MgRuGa (I4mm) was studied in PET-MAD-S 1.6 (machine-learned potential), where its C44 equals 74.01 GPa, its Poisson's ratio (Voigt–Reuss–Hill average) equals 0.187, its polycrystalline longitudinal elastic wave velocity vl equals 4.884 km s⁻¹, its transverse acoustic velocity vT in polycrystalline form equals 3.031 km s⁻¹ and its Debye temperature ΘD from the average sound velocity equals 400.9 K.

A neutral zinc interstitial in ordered Cd0.8Zn0.2Te (I-4) (30-atom supercell, referenced to the pure elements) was studied in PBEsol, where its formation energy equals 1.60 eV.

Ta substituting for Mg in MgO2 (Pa-3) (1 in 8) was studied in PBEsol (remark: doubtful: the cell isn't fully relaxed), where its total spin magnetic moment of the cell equals 3 μ_B and its largest atomic spin magnetic moment equals 0.594 μ_B.

Within PBEsol, Ca substituting for Sr (site 1 of 2) in SrAuP (P-6m2) (1 in 12) is found to have an energy of substitution of 0.15 eV.

Ga1 In2 Zr1 (I4/mmm) was studied in PBEsol, where its average volume per atom equals 20.1 Å³ per atom.

Within v2-sregTM, B1 Ca1 N1 Ru1(100) surface (P4/nmm) (5.4-Å-thick slab) is found to have a near-Fermi-level density of states (DOS, window half-width ≈ 0.2 eV) of 0.571 states/eV per atom.

Cr1 Ti2 Zn1(110) surface (P4/mmm) (10.8-Å-thick slab) was studied in PBEsol, where its surface energy equals 2.29 J/m^2.

A substitutional cadmium impurity at the zinc site in a sheet of Mo1 O4 Zn1 (site fraction 1/6) was studied in PBEsol (remark: doubtful), where its electron affinity equals 4.52 eV.

Within r2SCAN+rVV10, a sheet of rhombohedral CrCl3 (R-3) (1 layer) is found to have a largest atomic spin magnetic moment of 2.956 μ_B.

Within r²SCAN, a substitutional carbon impurity at the sulfur site (4-fold site) in Mo3 S4 (R-3) (site fraction 1/16) is found to have an energy of substitution of 3.05 eV.

Within r²SCAN, a neutral palladium vacancy (site 4 of 4) in Pd13 Tl9 (P-3m1) (supercell of 44 atoms) is found to have a mean outward NN displacement Δr around the defect of -0.046 Å and a largest displacement magnitude among host-lattice atoms of 0.257 Å.

Within HSE06, Al1 B7 Sb8 (Imm2) is found to have a computed E_gap of 0.91 eV.

As2 Cr1 Sc1(11-20) surface (R-3m) (5.6-Å-thick slab) was studied in r²SCAN, where its electron work function equals 4.50 eV.

Fe1 Mn10 Os1 (P1) was studied in SevenNet-l3i5 (machine-learned potential), where its G_VRH equals 94.82 GPa, its E_VRH equals 259.4 GPa, its highest Gamma-point phonon wavenumber of the calculated cell equals 351.3 cm⁻¹, its mixing energy relative to Mn5Fe and Mn5Os in the Cm structure equals -8.009 meV/atom, its Poisson's ratio (Voigt–Reuss–Hill average) equals 0.368 and its polycrystalline longitudinal elastic wave velocity vl equals 6.816 km s⁻¹.

The (11-20) surface of Ru5Ni3 (P-6m2) (4.0 Å film) was studied in r2SCAN+rVV10 (remark: doubtful: it includes the strain energy of another functional's geometry), where its surface energy equals 3.33 J/m^2.

An atomically thin sheet of Sb2 Se3 (P2_1/c) (2L) was studied in rVV10, where its ionization potential (IP) equals 5.26 eV. In experiments on Sb2 Se3 (orthorhombic, Pbnm setting, Pnma), the ionisation energy is 5.13 eV ((100) face, XPS valence band edge and secondary electron cut-off).